Calculated properties

We ran r2SCAN+rVV10 on KCuAu2S2 (potassium copper gold sulfide) (C2/m) and found that its electron occupation of the 3p subshell per sulfur atom is 4.8 and its band center ε_3p − E_VBM of occupied S states is -3.90 eV.
We ran r2SCAN meta-GGA on MnCoCuZn intermetallic (F-43m) and found that its formation enthalpy is -0.08 eV atom⁻¹.
When Y2Ir5B2 (yttrium iridium boride) (R-3m) is calculated with r2SCAN meta-GGA, the real part of the dielectric function at 633 nm is 3.5 and the imaginary part of the dielectric function at 633 nm is 27.
We ran r2SCAN+U on K3SrNp2O9 (potassium strontium neptunium oxide) (P3m1) and found that its total magnetic moment per atom is 0.07 Bohr magnetons per atom.
We ran r2SCAN meta-GGA on ScPd3Ge2 (scandium palladium germanide) (C2/m) and found that its electron occupation of the 4p subshell per germanium atom is 2.9 and its band center ε_4p − EF of occupied Ge states is -3.67 eV.
We ran r2SCAN meta-GGA on TeO3 (Pnma) and found that its effective mass of holes in the b direction is 1.9 m₀, its effective hole mass parallel to a is 3.5 m₀ and its c-axis hole effective mass is 5.9 m₀.
We ran r2SCAN meta-GGA on SrPtPoO6 (P312) and found that its principal EFG component Vzz at the Sr site is -5.38 ×10²¹ V/m², its Sr-site field-gradient asymmetry parameter is 0.00, its Sr quadrupolar coupling magnitude is 39.7 MHz, its highest nuclear quadrupole resonance frequency of strontium is 6.61 MHz, its principal EFG component Vzz at the Po site is 20.6 ×10²¹ V/m² and its Po-site field-gradient asymmetry parameter is 0.00.
We ran r2SCAN meta-GGA on Y3MoB7 (yttrium molybdenum boride) (Cmcm) and found that its electronic DOS at the Fermi energy is 0.17 per eV per atom.
We ran r2SCAN meta-GGA on PdPt2Al2 (P4/mbm) and found that its imaginary part of the interband dielectric function at 0.5 eV is 58, its imaginary part of the interband dielectric function at 0.75 eV is 36, its imaginary part of the interband dielectric function at 1 eV is 27, its imaginary part of the interband dielectric function at 1.25 eV is 21, its imaginary part of the interband dielectric function at 1.5 eV is 19 and its imaginary part of the interband dielectric function at 2 eV is 18.
We ran HSE06 hybrid DFT on BaSr4Ti5O15 (P4/mmm) and found that its theoretical SOC-corrected band gap is 3.28 eV. In experiments on Ba0.2Sr0.8TiO3 (alloy, Pm-3m), the smallest direct gap is 3.63 eV (film, optical transmission).
We ran r2SCAN meta-GGA on Ti5CoSb2 (I4/mcm) and found that its shortest Ti–Co bond length is 2.56 Å, its smallest titanium–titanium separation d_min is 2.57 Å and its shortest Ti–Sb bond length is 2.73 Å.
We ran r2SCAN+rVV10 on CsKCaI4 (I4mm) and found that its in-plane (ab) hole effective mass is 3.2 m₀ and its c-axis hole effective mass is 1.5 m₀.
When Ba3LaTi4O12 (barium lanthanum titanium oxide) (P4/mmm) is calculated with r2SCAN+U, the worst-axis resistivity scaling figure of merit ρ0 × λ is 42.2 ×10⁻¹⁶ Ω m² and the current spin polarisation P is 99 %.
We ran r2SCAN meta-GGA on In2Ga17 (R-3m) and found that its real part of the dielectric function at 633 nm is -50 and its imaginary part of the dielectric function at 633 nm is 24.
We ran r2SCAN+rVV10 on TlCuMnTe2 (thallium copper manganese telluride) (I-4m2) and found that its electron occupation of the 6s subshell per thallium atom is 1.9, its band center ε_6s − E_VBM of occupied Tl states is -5.50 eV, its electron occupation of the 6p subshell per thallium atom is 1.0, its electron occupation of the 3d subshell per copper atom is 9.8, its band center ε_3d − E_VBM of occupied Cu states is -2.33 eV and its electron occupation of the 3d subshell per manganese atom is 5.5.
We ran r2SCAN+rVV10 on Ca7Bi3N2 (calcium bismuth nitride) (I4/mmm) and found that its reflectivity at 450 nm is 32 %, its reflectivity at 550 nm is 24 %, its reflectivity at 633 nm is 20 % and its reflectivity at 650 nm is 19 %.
When La4GaBiO (lanthanum gallium bismuth oxide) (Cmcm) is calculated with r2SCAN+rVV10, the electron occupation of the 2p subshell per oxygen atom is 4.6 and the band center ε_2p − EF of occupied O states is -5.25 eV.
We ran r2SCAN meta-GGA on Cd4ZnS5 (R3m) and found that its in-plane (ab) electron effective mass is 0.17 m₀ and its effective mass of electrons along the crystallographic c axis is 0.17 m₀.
When HfTiN (hafnium titanium nitride) (Cmmm) is calculated with r2SCAN meta-GGA, the worst-axis resistivity scaling figure of merit ρ0 × λ is 26.5 ×10⁻¹⁶ Ω m².
When C11H11N3S2 (P-1) is calculated with r2SCAN+rVV10 shifted to the HSE06 gap, the E_onset (direct absorption, α = 1/μm) is 3.74 eV, the theoretical onset–gap separation (E_onset − E_gap) is 0.04 eV, the E_onset (direct absorption, α = 10/μm) is 3.78 eV, the 589 nm absorption coefficient due to k-conserving transitions is 0.00 per μm and the ideal solar conversion efficiency of a 0.5 micron thick PV cell without phonon-assisted absorption is 0.4 %.
We ran r2SCAN meta-GGA on ZrPdGa intermetallic (P-6m2) and found that its formation enthalpy is -0.75 eV atom⁻¹.
We ran r2SCAN+rVV10 on C6H5CuOS (P2_12_12_1) and found that its shortest H–O bond length is 1.01 Å, its shortest H–C bond length is 1.08 Å, its shortest C–O bond length is 1.38 Å, its smallest carbon–carbon separation d_min is 1.39 Å, its shortest C–S bond length is 1.78 Å and its shortest Cu–S bond length is 2.21 Å.
We ran HSE06 hybrid DFT on C7H10O5 (P2_1) and found that its theoretical Eg is 5.96 eV.
When La2InGa2 intermetallic (P4/mbm) is calculated with r2SCAN meta-GGA, the volume-specific absorption cross-section σ_abs/V of a small sphere in H₂O (400–700 nm) is 15 μm²/μm³ and the volume-specific absorption cross-section σ_abs/V of a small sphere in H₂O (700–1350 nm) is 4.4 μm²/μm³.